{"compound": "Zr2PdAuCu2In2", "space_group": "P-4m2", "method": "PBEsol", "elastic modulus C33 [GPa]": 161.3, "elastic modulus C44 [GPa]": 76.90, "Voigt-Reuss-Hill Poisson ratio ν_VRH": 0.367, "aggregate compressional wave velocity V_P [km/s]": 4.406, "transverse acoustic velocity v_T in polycrystalline form [km/s]": 2.022, "Debye temperature Θ_D from the average sound velocity [K]": 263.1}
{"compound": "Na2MnSnI6", "space_group": "R3", "method": "HISS", "elastic modulus C33 [GPa]": 29.86, "elastic modulus C44 [GPa]": 9.14, "highest spin moment of any atom [Bohr magnetons]": 4.754, "Voigt-Reuss-Hill Poisson ratio ν_VRH": 0.326, "aggregate compressional wave velocity V_P [km/s]": 2.625, "transverse acoustic velocity v_T in polycrystalline form [km/s]": 1.333}
{"compound": "magnesite (MgCO3)", "space_group": "R-3c", "system": "at 5 GPa", "method": "PBEsol", "elastic modulus C33 [GPa]": 173.9, "elastic modulus C44 [GPa]": 65.69, "Voigt-Reuss-Hill Poisson ratio ν_VRH": 0.269, "aggregate compressional wave velocity V_P [km/s]": 8.687, "transverse acoustic velocity v_T in polycrystalline form [km/s]": 4.886, "Debye temperature Θ_D from the average sound velocity [K]": 780.8, "experiment": "MgCO3 (R-3c) at ambient pressure: C33 156 GPa (ultrasonic), Debye temperature 746.8 K (single crystal, 298 K, from elastic constants, Hill average from single-crystal elastic constants, ultrasonic pulse); MgCO3 (calcite type, R-3c) at ambient pressure: Poisson's ratio 0.251 (298 K, Hill average of single-crystal stiffnesses, ultrasonic pulse), longitudinal speed of sound 8.241 km/s (298 K, Hill average from measured single-crystal stiffnesses, ultrasonic pulse); MgCO3 (magnesite, R-3c) at ambient pressure: C44 54.8 GPa (298 K), transverse speed of sound 4.75 km/s"}
{"compound": "MgLaPt2P2", "space_group": "#164", "method": "HSEsol", "elastic modulus C33 [GPa]": 129.8, "elastic modulus C44 [GPa]": 25.73, "Voigt-Reuss-Hill Poisson ratio ν_VRH": 0.366, "aggregate compressional wave velocity V_P [km/s]": 4.248, "transverse acoustic velocity v_T in polycrystalline form [km/s]": 1.952, "Debye temperature Θ_D from the average sound velocity [K]": 248.8}
{"compound": "BaSrLi", "space_group": "#107", "method": "PBEsol", "elastic modulus C33 [GPa]": 19.47, "elastic modulus C44 [GPa]": 10.47, "intraband plasma frequency ω_p (isotropic average) [eV]": 2.715, "intraband plasma energy for polarisation parallel to the basal plane [eV]": 2.969, "ħω_p,c [eV]": 2.116, "directionally averaged resistivity–mean free path product [10⁻¹⁶ Ω m²]": 23.20}
{"compound": "Y3Sc2InN6", "space_group": "#123", "method": "HSE12", "elastic modulus C33 [GPa]": 353.4, "elastic modulus C44 [GPa]": 144.1, "Voigt-Reuss-Hill Poisson ratio ν_VRH": 0.208, "aggregate compressional wave velocity V_P [km/s]": 7.948, "transverse acoustic velocity v_T in polycrystalline form [km/s]": 4.824, "Debye temperature Θ_D from the average sound velocity [K]": 672.1}
{"compound": "CaIrN", "space_group": "#131", "method": "HSE06", "remark": "doubtful: it relaxed to a cell whose proportions differ from the given one's by over 8%", "elastic modulus C33 [GPa]": 114.1, "elastic modulus C44 [GPa]": 35.25, "Voigt-Reuss-Hill Poisson ratio ν_VRH": 0.287, "aggregate compressional wave velocity V_P [km/s]": 5.077, "transverse acoustic velocity v_T in polycrystalline form [km/s]": 2.777, "Debye temperature Θ_D from the average sound velocity [K]": 361.2}
{"compound": "Mg2Zn3S4Se", "space_group": "I-4m2", "method": "PBEsol", "elastic modulus C33 [GPa]": 90.82, "elastic modulus C44 [GPa]": 29.33, "Voigt-Reuss-Hill Poisson ratio ν_VRH": 0.339, "aggregate compressional wave velocity V_P [km/s]": 5.273, "transverse acoustic velocity v_T in polycrystalline form [km/s]": 2.604, "Debye temperature Θ_D from the average sound velocity [K]": 315.0}
{"compound": "BaLaRh2Ge2", "space_group": "#99", "method": "HSE06", "remark": "doubtful: it relaxed to a cell whose proportions differ from the given one's by over 8%", "elastic modulus C33 [GPa]": 16.45, "elastic modulus C44 [GPa]": 18.24, "Voigt-Reuss-Hill Poisson ratio ν_VRH": 0.183, "aggregate compressional wave velocity V_P [km/s]": 3.121, "transverse acoustic velocity v_T in polycrystalline form [km/s]": 1.944, "Debye temperature Θ_D from the average sound velocity [K]": 216.3}
{"compound": "TiRuCoP2", "space_group": "I-4m2", "method": "PBEsol", "elastic modulus C33 [GPa]": 390.0, "elastic modulus C44 [GPa]": 33.31, "intraband plasma frequency ω_p (isotropic average) [eV]": 4.156, "intraband plasma energy for polarisation parallel to the basal plane [eV]": 3.558, "ħω_p,c [eV]": 5.147, "directionally averaged resistivity–mean free path product [10⁻¹⁶ Ω m²]": 12.09}
{"compound": "CsNaMg2Bi2", "space_group": "#99", "method": "PBEsol", "elastic modulus C33 [GPa]": 20.58, "elastic modulus C44 [GPa]": 2.93}
{"compound": "CaPd2AgZn2", "space_group": "#164", "method": "PBEsol", "elastic modulus C33 [GPa]": 66.24, "elastic modulus C44 [GPa]": 25.66, "Voigt-Reuss-Hill Poisson ratio ν_VRH": 0.332, "aggregate compressional wave velocity V_P [km/s]": 3.817, "transverse acoustic velocity v_T in polycrystalline form [km/s]": 1.912, "Debye temperature Θ_D from the average sound velocity [K]": 245.2}
{"compound": "RbK4CuO2Se", "space_group": "#123", "method": "PBEsol", "elastic modulus C33 [GPa]": 62.11, "elastic modulus C44 [GPa]": 7.19, "Voigt-Reuss-Hill Poisson ratio ν_VRH": 0.303, "aggregate compressional wave velocity V_P [km/s]": 3.862, "transverse acoustic velocity v_T in polycrystalline form [km/s]": 2.054, "Debye temperature Θ_D from the average sound velocity [K]": 226.7}
{"compound": "LaGa6Zn", "space_group": "#123", "method": "PBEsol", "elastic modulus C33 [GPa]": 150.8, "elastic modulus C44 [GPa]": 55.70, "Voigt-Reuss-Hill Poisson ratio ν_VRH": 0.305}
{"compound": "MoSnSSe3", "space_group": "P3m1", "method": "rVV10", "elastic modulus C33 [GPa]": 43.33, "elastic modulus C44 [GPa]": 4.23, "Voigt-Reuss-Hill Poisson ratio ν_VRH": 0.352}
{"compound": "Mg2B", "space_group": "#164", "method": "PBEsol", "elastic modulus C33 [GPa]": 101.4, "elastic modulus C44 [GPa]": 22.17, "Voigt-Reuss-Hill Poisson ratio ν_VRH": 0.232, "aggregate compressional wave velocity V_P [km/s]": 7.662, "transverse acoustic velocity v_T in polycrystalline form [km/s]": 4.525, "Debye temperature Θ_D from the average sound velocity [K]": 595.5}
{"compound": "Cs2Sr2BiAs", "space_group": "#99", "method": "PBEsol", "elastic modulus C33 [GPa]": 27.94, "elastic modulus C44 [GPa]": 4.01, "Voigt-Reuss-Hill Poisson ratio ν_VRH": 0.302, "aggregate compressional wave velocity V_P [km/s]": 2.405, "transverse acoustic velocity v_T in polycrystalline form [km/s]": 1.280, "Debye temperature Θ_D from the average sound velocity [K]": 120.5}
{"compound": "ScIr2Al3", "space_group": "#191", "method": "PBEsol", "elastic modulus C33 [GPa]": 383.8, "elastic modulus C44 [GPa]": 87.17, "intraband plasma frequency ω_p (isotropic average) [eV]": 5.053, "intraband plasma energy for polarisation parallel to the basal plane [eV]": 3.891, "ħω_p,c [eV]": 6.806, "directionally averaged resistivity–mean free path product [10⁻¹⁶ Ω m²]": 11.42}
{"compound": "Zr4S3SeTe4", "space_group": "#156", "method": "r2SCAN+rVV10", "elastic modulus C33 [GPa]": 32.33, "elastic modulus C44 [GPa]": 7.23, "Voigt-Reuss-Hill Poisson ratio ν_VRH": 0.257}
{"compound": "SrSn4", "space_group": "I4/mmm", "method": "PBEsol", "elastic modulus C33 [GPa]": 60.80, "elastic modulus C44 [GPa]": 5.80, "Voigt-Reuss-Hill Poisson ratio ν_VRH": 0.430, "aggregate compressional wave velocity V_P [km/s]": 2.914, "transverse acoustic velocity v_T in polycrystalline form [km/s]": 1.024, "Debye temperature Θ_D from the average sound velocity [K]": 110.5, "experiment": "SrSn4 (Cmcm): Debye temperature 170 K (roughly, from the low-temperature heat capacity, on a single crystal)"}
{"compound": "Zr4AlGe", "space_group": "I422", "method": "HSE06", "elastic modulus C33 [GPa]": 236.2, "elastic modulus C44 [GPa]": 97.56, "Voigt-Reuss-Hill Poisson ratio ν_VRH": 0.224, "aggregate compressional wave velocity V_P [km/s]": 5.919, "transverse acoustic velocity v_T in polycrystalline form [km/s]": 3.529, "Debye temperature Θ_D from the average sound velocity [K]": 425.8}
{"compound": "RbMgInBr6", "space_group": "#149", "method": "PBEsol", "elastic modulus C33 [GPa]": 13.78, "elastic modulus C44 [GPa]": 5.73, "Voigt-Reuss-Hill Poisson ratio ν_VRH": 0.314, "aggregate compressional wave velocity V_P [km/s]": 2.455, "transverse acoustic velocity v_T in polycrystalline form [km/s]": 1.278, "Debye temperature Θ_D from the average sound velocity [K]": 130.2}
{"compound": "CoMn8", "space_group": "#139", "method": "PBEsol", "remark": "not the ground state; doubtful", "elastic modulus C33 [GPa]": 423.8, "elastic modulus C44 [GPa]": 195.1, "Voigt-Reuss-Hill Poisson ratio ν_VRH": 0.304, "aggregate compressional wave velocity V_P [km/s]": 7.452, "transverse acoustic velocity v_T in polycrystalline form [km/s]": 3.955, "Debye temperature Θ_D from the average sound velocity [K]": 605.1}
{"compound": "Mg3Ir2RhAl3", "space_group": "#189", "method": "PBEsol", "elastic modulus C33 [GPa]": 179.7, "elastic modulus C44 [GPa]": 58.95, "Voigt-Reuss-Hill Poisson ratio ν_VRH": 0.305, "aggregate compressional wave velocity V_P [km/s]": 5.243, "transverse acoustic velocity v_T in polycrystalline form [km/s]": 2.776, "Debye temperature Θ_D from the average sound velocity [K]": 371.9}
{"compound": "delafossite CuCoO2", "space_group": "#166", "method": "PBEsol", "elastic modulus C33 [GPa]": 543.3, "elastic modulus C44 [GPa]": 38.28, "Voigt-Reuss-Hill Poisson ratio ν_VRH": 0.346, "aggregate compressional wave velocity V_P [km/s]": 6.731, "transverse acoustic velocity v_T in polycrystalline form [km/s]": 3.264, "Debye temperature Θ_D from the average sound velocity [K]": 512.8}
{"compound": "Re4S3Se5", "space_group": "#156", "method": "HSE06+D3(BJ)", "elastic modulus C33 [GPa]": 96.15, "elastic modulus C44 [GPa]": 28.34, "Voigt-Reuss-Hill Poisson ratio ν_VRH": 0.246}
{"compound": "TaMoRu4Rh2", "space_group": "#123", "method": "PBEsol", "elastic modulus C33 [GPa]": 445.2, "elastic modulus C44 [GPa]": 233.4, "Voigt-Reuss-Hill Poisson ratio ν_VRH": 0.271, "aggregate compressional wave velocity V_P [km/s]": 6.367, "transverse acoustic velocity v_T in polycrystalline form [km/s]": 3.567, "Debye temperature Θ_D from the average sound velocity [K]": 490.0}
{"compound": "Pt3Se2", "space_group": "#155", "method": "PBEsol", "elastic modulus C33 [GPa]": 224.9, "elastic modulus C44 [GPa]": 14.47, "intraband plasma frequency ω_p (isotropic average) [eV]": 3.322, "intraband plasma energy for polarisation parallel to the basal plane [eV]": 3.121, "ħω_p,c [eV]": 3.690, "directionally averaged resistivity–mean free path product [10⁻¹⁶ Ω m²]": 21.80}
{"compound": "Ga2SiS", "space_group": "#122", "method": "PBEsol", "elastic modulus C33 [GPa]": 102.8, "elastic modulus C44 [GPa]": 47.13, "Voigt-Reuss-Hill Poisson ratio ν_VRH": 0.266, "aggregate compressional wave velocity V_P [km/s]": 5.467, "transverse acoustic velocity v_T in polycrystalline form [km/s]": 3.086, "Debye temperature Θ_D from the average sound velocity [K]": 368.6}
{"compound": "HgGeS", "space_group": "#156", "method": "rVV10", "elastic modulus C33 [GPa]": 24.64, "elastic modulus C44 [GPa]": 1.58, "Voigt-Reuss-Hill Poisson ratio ν_VRH": 0.391}
{"compound": "Sc2AsO2", "space_group": "#139", "method": "r2SCAN", "elastic modulus C33 [GPa]": 172.7, "elastic modulus C44 [GPa]": 5.67, "Voigt-Reuss-Hill Poisson ratio ν_VRH": 0.368}
{"compound": "Y3As2", "space_group": "#166", "method": "PBEsol", "elastic modulus C33 [GPa]": 106.2, "elastic modulus C44 [GPa]": 17.20, "Voigt-Reuss-Hill Poisson ratio ν_VRH": 0.317, "aggregate compressional wave velocity V_P [km/s]": 4.213, "transverse acoustic velocity v_T in polycrystalline form [km/s]": 2.181, "Debye temperature Θ_D from the average sound velocity [K]": 242.6}